Calculated properties

Within r²SCAN, C54 titanium disilicide (uniaxial [010] strain of +1.5%, laterally clamped) is found to have a mean density of states in a window of roughly ±0.2 eV centred on E_F of 0.343 states/eV per atom, a ħω_p (directional average) of 5.333 eV and a mean ρ_0 × λ over crystal directions of 12.16 10⁻¹⁶ Ω m². As measured, unstrained TiSi2 (Fddd) has a plasma energy of 4.2 eV (Drude fit to optical constants).

ZnSc3C (Pm-3m) was studied in r²SCAN, where its mean density of states in a window of roughly ±0.2 eV centred on E_F equals 1.176 states/eV per atom.